Task: estimate the revPBE result for Lu6ZnGeC2 (P4/mmm) (on the lattice of Lu6ZnSnC2).
Answer: computed energy band gap 0.0 eV

Task: estimate the GW (G0W0@PBE) result for ZrTiO4 (I-4m2).
Answer: computed energy band gap 3.7 eV
In the lab, ZrTiO4 (alloy, Pbcn) shows a band gap of 3.65 eV (diffuse reflectance at room temperature).

Q: What does DFT (PBE) give for hcp Cu (P63/mmc) (+3% uniaxial strain along [11-20], other dimensions held)?
A: The average DOS within approximately ±0.2 eV of the Fermi level is 0.334 states/eV per atom, the average Fermi velocity is 9.599 10⁵ m/s, the total energy per atom referenced to zero strain is 5.755 meV/atom and the uniaxial stress (tension positive) is 5.367 GPa.

Task: estimate the r2SCAN+rVV10 result for Pb2Si2Se3Te3 (Cm).
Answer: computed energy band gap 0.0 eV

Task: estimate the HSE06@PBE result for hexagonal HfO2 (#181) (at a pressure of 4 GPa).
Answer: computed direct band gap 6.304 eV
As measured, HfO2 (phase not stated) at ambient pressure has a smallest direct gap of 5.9 eV.

Task: estimate the DFT (PBEsol) result for tetragonal ordered Ta0.6Nb0.4Ru (#123) ((110)-plane biaxial strain: -1%) (remark: doubtful).
Answer: total energy per atom referenced to zero strain 2.911 meV/atom

Q: What does PET-OMat-S (machine-learned potential) give for tetragonal ZnSnAs2 (#122) (in the unit cell of ZnGeAs2)?
A: The single-crystal elastic constant C44 is 39.50 GPa, the Poisson's ratio (Voigt–Reuss–Hill average) is 0.356, the longitudinal sound velocity vl (polycrystalline) is 4.590 km/s, the transverse acoustic velocity vT in polycrystalline form is 2.173 km/s and the θD^el is 253.9 K.
Measurements on unstrained ZnSnAs2 (I-42d) find a transverse speed of sound of 2.49 km/s. Measurements on unstrained ZnSnAs2 (chalcopyrite, I-42d) find a Debye temperature of 271 K.

Task: estimate the DFT (PBEsol) result for Ti3Ta5C4 (P3m1) (-1.5% uniaxial strain along [0001]).
Answer: unit-cell edge length a 3.054 Å, cell parameter along the c axis 19.31 Å, volumetric mass density 11.67 g/cc, average nearest-neighbor distance ⟨dNN⟩ 2.271 Å, d_min(Ta–first shell) 2.135 Å and longest Ta bond length in the first coordination shell 3.054 Å

Task: estimate the RPBE result for tetragonal NaCuO (#139) ((001)-plane biaxial strain: -1.2%).
Answer: volume per atom 16 Å³/atom
In experiments on unstrained NaCuO (I4/mmm), the volume is 15.27 Å³/atom (diffraction).

Task: estimate the hybrid DFT (HSE06) result for hexagonal Ca2Sc2CAs2 (#187).
Answer: computed energy band gap 0.2 eV

Q: What does GFN1-xTB (tight binding) give for monoclinic InAlGa2P4 (#8)?
A: The volume per atom is 23 Å³/atom.

Task: estimate the PW91 result for hcp Ni (P63/mmc).
Answer: volume per atom 11 Å³/atom
When Ni (Fm-3m) is measured, the volume is 10.94 Å³/atom (diffraction).

Q: What does PBE+U give for rhombohedral AgMn6VO12 (#148)?
A: The ΔHf is -1.9 eV atom⁻¹.

Q: What does DFT (PBE) give for cubic VC (#225) (in the unit cell of TaC)?
A: The average DOS within approximately ±0.2 eV of the Fermi level is 0.804 states/eV per atom, the average Fermi velocity is 3.547 10⁵ m/s, the G_VRH is 98.61 GPa, the E_Hill is 223.2 GPa, the single-crystal elastic constant C11 is 179.9 GPa and the single-crystal elastic constant C12 is 61.48 GPa.
As measured, unstrained VC (cubic, Fm-3m) has a Young's modulus of 430 GPa.

Q: What does r2SCAN+D3(BJ) give for K2S (Fm-3m)?
A: The volume per atom is 33 Å³/atom.
In the lab, K2S (Fm-3m) shows a volume of 33.65 Å³/atom (diffraction).

Task: estimate the DFT (PBEsol) result for cubic SiO2 (#198) (under uniaxial strain of +2.4% in the [110] direction).
Answer: volumetric mass density 2.091 g/cc, average nearest-neighbor distance ⟨dNN⟩ 1.615 Å, d_min(O–first shell) 1.610 Å, longest O bond length in the first coordination shell 1.620 Å and ⟨ε⊥⟩ 0.450 %
Experiment gives unstrained SiO2 (phase not stated) a density of 2.65 g/cm³ (crystalline).

Q: What does PBE+U give for tetragonal Cu6FeO4 (#137)?
A: The unit-cell edge length a is 7.219 Å and the cell parameter along the c axis is 5.227 Å.

Task: estimate the rigid-ion Morse (force field) result for tetragonal Zr2GeSiO8 (#82) (under uniaxial strain of -3% in the [100] direction).
Answer: total energy per atom referenced to zero strain 10.85 meV/atom and uniaxial stress (tension positive) -11.08 GPa

Q: What does GW (G0W0@LDA) give for rock-salt PbSe (Fm-3m) (+2% biaxial strain in the (111) plane, other dimensions held)?
A: The computed direct band gap is 0.702 eV.
Experimentally, unstrained PbSe (rocksalt, Fm-3m) has a smallest direct gap of 0.29 eV (300 K).

Q: What does DFT (PBE) give for monoclinic Au3InSb (#10)?
A: The ΔHf is 0.0 eV atom⁻¹.

Q: What does LDA (VWN) give for trigonal Pb3SnI8 (#156)?
A: The computed energy band gap is 1.8 eV.

Task: estimate the MACE-MPA-0+D3(BJ) (machine-learned potential) result for ZrSn3S8 (C2/m) (+0.5% uniaxial strain along [010]).
Answer: total energy per atom referenced to zero strain 0.235 meV/atom and uniaxial stress (tension positive) 0.653 GPa

Task: estimate the RPBE result for orthorhombic HfTiOs2As2 (#38) ((100)-plane biaxial strain: +1%) (remark: doubtful: the average over energy may be far from the value at the Fermi level itself, and can even change the other way).
Answer: average DOS within approximately ±0.4 eV of the Fermi level 0.579 states/eV per atom

Q: What does DFT-LDA give for rhombohedral TiSi4C5 (#160) (remark: without LO-TO splitting)?
A: The highest phonon wavenumber at q = 0 (without LO–TO splitting) is 897 cm-1.

Task: estimate the vdW-DF-cx result for rhombohedral MgZn4S3Se2 (#160) (remark: without LO-TO splitting).
Answer: highest phonon wavenumber at q = 0 (without LO–TO splitting) 365 cm-1

Task: estimate the PBE+D4 result for rhombohedral ordered AlP0.5As0.5 (#160).
Answer: volume per atom 22 Å³/atom

Q: What does DFT-LDA give for Cu3Zn3OS5 (P3m1) (at 2 GPa)?
A: The volume per atom is 16 Å³/atom.

Q: What does DFT (r2SCAN) give for a two-dimensional (2D) nanosheet of H2MnO2 (biaxial in-plane strain ε = +1%)?
A: The total magnetic moment per atom is 1.0 Bohr magnetons per atom.

Q: What does optB88-vdW give for trigonal Ge3S5Se (#156) (in the unit cell of Sn3S5Se) (remark: doubtful: the gap is so narrow that the bands may be crossed or inverted)?
A: The computed direct band gap is 0.128 eV.

Task: estimate the PET-MAD-S 1.6 (machine-learned potential) result for Sn3Pb3Si2 (P3m1).
Answer: softest optical mode frequency at q = 0 (negative if unstable) 23.20 cm-1

Task: estimate the SevenNet-0 (machine-learned potential) result for tetragonal CuSbTe2 (#115).
Answer: volume per atom 33 Å³/atom

Task: estimate the DFT (PBEsol) result for orthorhombic Ru3Cu (#25).
Answer: average DOS within approximately ±0.2 eV of the Fermi level 1.146 states/eV per atom, average Fermi velocity 2.964 10⁵ m/s, G_VRH 119.4 GPa, E_Hill 315.8 GPa, Poisson's ratio (Voigt–Reuss–Hill average) 0.322 and longitudinal sound velocity vl (polycrystalline) 6.226 km/s